Simulation summary

CHGNet 0.3.0 (machine-learned potential) gives niobium molybdenum carbide (NbMoC2) (Pmm2) (biaxially strained by -0.5% in the (001) plane) a volume per atom of 11.0 A^3/atom.
rev-vdW-DF2 predicts that Ge4SSe3 (P21) has a minimum first-shell distance around Ge of 2.459 Å and a distance from Ge to its farthest first-shell neighbor of 2.619 Å.
PBE predicts that TaRuCoAl intermetallic (P4mm) (pressure: 6 GPa) has a volume per atom of 13.7 A^3/atom.
LDA gives MoTaS2Se2 (P-6m2) (on the lattice of MoReS2Se2) a D(EF) of 0.459 states/eV per atom.
PBEsol gives magnesium titanium oxide (MgTiO3) (Imma) (remark: doubtful) an electron effective mass of 0.86 m_e.
PET-MAD-S 1.6 (machine-learned potential) gives ordered NaMg0.5Hg0.5 (P63/mmc) (remark: without LO-TO splitting) a maximum zone-center phonon frequency (no LO-TO splitting) of 200 cm⁻¹.
r2SCAN+rVV10 gives AlSb2PTe5 (P3m1) a calculated bandgap energy of 0.00 eV.
PBE gives SnSi7C8 (P3m1) (+3% uniaxial strain along [11-20], other dimensions held) an E(ε) − E(0) of 12.70 meV/atom and a σ (uniaxial, tension positive) of 11.86 GPa.
PBE+D3(BJ) gives NbWN2Cl2 (Cm) a volume per atom of 15.1 A^3/atom.
WC gives CoCu2 intermetallic (P-3m1) (pressure: 4 GPa) a magnetization M of 0.48 Bohr magnetons per atom.
LDA predicts that niobium tungsten molybdenum sulfide (NbWMoS6) (Cm) (+3% equibiaxial strain in (010), other strain components zero) has a calculated bandgap energy of 0.00 eV.
PBEsol predicts that AuBS2 (I-42d) has an electron effective mass of 0.23 m_e.
PBEsol predicts that La3Sc (Imm2) (+2.4% uniaxial strain along [010], other dimensions held) has a calculated bandgap energy of 0.00 eV.
r2SCAN+D4 predicts that ordered GaSe0.875S0.125 (Cm) (remark: doubtful: it includes the strain energy of another functional's geometry) has an E_form of -0.69 eV per atom.
Experiment gives Ca3PCl3 (Pm-3m) a = 5.683 Å (Mg3NF3 type, powder, X-ray diffraction). PBEsol gives cubic Ca3PCl3 a lattice parameter along the a axis of 5.626 Å, a ρ of 2.402 g/cm^3, an average nearest-neighbour interatomic distance of 2.813 Å, a minimum first-shell distance around Cl of 2.813 Å and a distance from Cl to its farthest first-shell neighbor of 2.813 Å.
rVV10 gives C (Fmmm) (+1.5% shear strain between [010] and [001]) an average nearest-neighbour interatomic distance of 1.426 Å, a minimum first-shell distance around C of 1.426 Å and a distance from C to its farthest first-shell neighbor of 1.426 Å.
PBE gives Ga3Al3N5P (P3m1) (-1% uniaxial deformation along [1-100]) a volume per atom of 12.4 A^3/atom.
Experiment gives RbH (Fm-3m) a band gap of 4.91 eV (powder, optical transmission). r²SCAN predicts that rocksalt RbH has a calculated smallest direct gap of 3.322 eV.
PBEsol+U gives lead hafnium zirconium oxide (Pb2HfZrO6) (I4mm) a harmonic mean of the directional hole effective masses of 0.562 m_e.
PBEsol gives In2Ga3PAs4 (R3m) (at 4 GPa) a lattice parameter along the a axis of 4.019 Å, a length of lattice vector c of 49.38 Å, a ρ of 5.549 g/cm^3, an average nearest-neighbour interatomic distance of 2.415 Å, a minimum first-shell distance around Ga of 2.315 Å and a distance from Ga to its farthest first-shell neighbor of 2.442 Å.
PBE gives copper iron rhodium fluoride (CuFeRh2F12) (P-1) a maximum site-projected spin moment of 3.792 μ_B.
revPBE+D3(BJ) predicts that potassium silver selenide (KAg3Se2) (C2/m) (biaxially strained by +1.5% in the (010) plane) (remark: doubtful: the gap is so narrow that the bands may be crossed or inverted) has a calculated smallest direct gap of 0.112 eV.
vdW-DF-C09 predicts that hafnium zirconium tin telluride (Hf2ZrSnTe8) (P2/m) has a DOS within ~0.4 eV of EF of 0.362 states/eV per atom.
r²SCAN predicts that hcp Pd (P63/mmc) (biaxially strained by +1% in the (10-10) plane) (remark: without LO-TO splitting) has a maximum zone-center phonon frequency (no LO-TO splitting) of 204 cm⁻¹.
PBEsol predicts that HfTlAlBi2 intermetallic (P-4m2) has a lowest zone-center optical phonon frequency (negative if imaginary) of 28.86 cm⁻¹.
LDA predicts that indium gallium aluminum nitride (InGa3Al2N6) (Cm) (biaxially strained by +1% in the (001) plane) has a calculated smallest direct gap of 1.697 eV.
In experiments on Co2MnGa (Fm-3m), the saturation moment per atom is 1.01 μB (cubic Heusler). PBE predicts that Heusler Co2MnGa has a magnetization M of 1.03 Bohr magnetons per atom.
PET-OMat-S (machine-learned potential) gives manganese vanadium phosphide (MnVP2) (P-3m1) a Hill shear modulus of 91.35 GPa, an E_Hill of 226.0 GPa, an elastic stiffness constant C11 of 187.3 GPa, an elastic stiffness constant C12 of 70.16 GPa, an elastic stiffness constant C13 of 157.9 GPa and an elastic stiffness constant C33 of 329.4 GPa.
MS2 predicts that delta-WN has a DOS within ~0.2 eV of EF of 0.489 states/eV per atom and an avg. Fermi velocity vF of 7.384 10⁵ m/s.
revPBE gives copper sulfide (CuS) (P42/mmc) (biaxially strained by +3% in the (001) plane) a DOS within ~0.2 eV of EF of 0.430 states/eV per atom, an avg. Fermi velocity vF of 5.793 10⁵ m/s, an E(ε) − E(0) of 8.890 meV/atom and an average in-plane normal stress (+ tensile, − compressive) of 2.411 GPa.
PBEsol predicts that cubic BSb has a harmonic mean of the directional hole effective masses of 0.202 m_e.
PET-MAD-S 1.6 (machine-learned potential) predicts that calcium mercury iodide (CaHgI3) (R3c) has a volume per atom of 40.4 A^3/atom.